Simulation summary

monoclinic BaMnSO [P21/m], (010)-plane biaxial strain: +1% / PBEsol (remark: doubtful: it relaxed to a cell whose proportions differ from the given one's by over 8%) / V/N: 19.3 Å³/atom
half-Heusler TiPtGe, ε_[110] = -0.75%, uniaxial / evGW@r2SCAN / calculated VBM–CBM gap: 1.38 eV
trigonal SnAs2O6F2 [P-3m1] / HSE06+D3 / density ρ: 4.066 g/cm3 / average nearest-neighbor distance ⟨d_NN⟩: 1.692 Å / lattice parameter a: 5.561 Å / mean distance d_avg of the 6 nearest atoms from the Sn site: 2.014 Å
orthorhombic ScInN2 [Pmmn] / r2SCAN / lattice parameter a: 3.260 Å / b-axis lattice constant: 4.596 Å / c: 6.448 Å / density ρ: 6.455 g/cm3 / average nearest-neighbor distance ⟨d_NN⟩: 2.258 Å / minimum distance from Sc to its nearest neighbors: 2.226 Å
HfPtZn4 [P6/mmm] / OFR2 (remark: doubtful: it includes the strain energy of another functional's geometry) / heat of formation: -0.38 eV per atom
tetragonal AuGaTe2 [I-42d] / HSE06 / heat of formation: -0.33 eV per atom
AlIr2Sn2 [P-3m1] / HSE06 / V/N: 17.9 Å³/atom
orthorhombic YNi4Al [Cmmm] / PET-OMat-S (machine-learned potential) (remark: without LO-TO splitting) / highest optical phonon frequency at Γ: 394 cm^-1
rhombohedral AlBN2 [R3m], ε_[0001] = +0.75%, uniaxial / r2SCAN / lattice parameter a: 2.845 Å / c: 28.11 Å / density ρ: 3.329 g/cm3 / average nearest-neighbor distance ⟨d_NN⟩: 1.658 Å / minimum distance from Al to its nearest neighbors: 1.801 Å / maximum distance from Al to its first-shell neighbors: 1.887 Å
CdRhNiPb [F-43m] / HSE06 (remark: without LO-TO splitting) / highest optical phonon frequency at Γ: 162 cm^-1
trigonal Hg6SSeTe4 [P3m1] / PBEsol / heat of formation: -0.14 eV per atom
tetragonal Zn3WN4 [I-42m] / LC-ωPBE / calculated VBM–CBM gap: 8.39 eV [experiment: Zn3WN4 (Pmn21): band gap 4.0 eV (powder, diffuse reflectance)]
LuTi2Ga4 [I4/mmm], +2.4% uniaxial strain along [001] / r2SCAN+D3(BJ)-ATM / density of states within about 0.2 eV of the Fermi energy: 0.733 states/eV per atom / strain energy E_s: 4.388 meV/atom / uniaxial normal stress (compression negative): 3.486 GPa
elpasolite Cs2KAlF6 [Fm-3m] / r2SCAN / calculated VBM–CBM gap: 7.97 eV
antiperovskite Mg3NSb / DSH / calculated VBM–CBM gap: 1.32 eV [experiment: Mg3NSb (Pm-3m): smallest direct gap 1.3 eV (film, 295 K, optical absorption onset)]
orthorhombic CsAuZnTe2 [Cmme] / PBEsol / heat of formation: -0.54 eV per atom
trigonal MoSi5Ge6 [P3m1] / PBEsol / V/N: 21.4 Å³/atom
trigonal AlB5N6 [P3m1], (0001)-plane biaxial strain: +0.75% / DD-RSH-CAM / calculated VBM–CBM gap: 5.79 eV
orthorhombic Sc3GaN4 [Cmmm] / HSE06 / calculated minimum vertical band gap: 1.580 eV
trigonal AlSnTe3 [P-31m], (0001)-plane biaxial strain: +2% / rVV10 / strain energy E_s: 7.352 meV/atom / direction-averaged in-plane stress σ_ip (positive for tension): 1.703 GPa
monoclinic V4Ni [C2/m], (001)-plane biaxial strain: +3% / PET-OMat-S (machine-learned potential) / strain energy E_s: 16.75 meV/atom / direction-averaged in-plane stress σ_ip (positive for tension): 7.160 GPa
rhombohedral Tl2SrPbBr6 [R3] / BLYP / calculated minimum vertical band gap: 3.427 eV
orthorhombic CSi7 [Pmm2] / LDA / V/N: 16.9 Å³/atom
Zr3NiAuCuAl3 [P-6] / EAM (force field) / elastic constant C44: 38.99 GPa / ν (Hill average): 0.430 / longitudinal acoustic velocity (polycrystalline average): 4.307 km s⁻¹ / shear sound speed (polycrystalline): 1.510 km s⁻¹ / θ_D^el: 196.0 K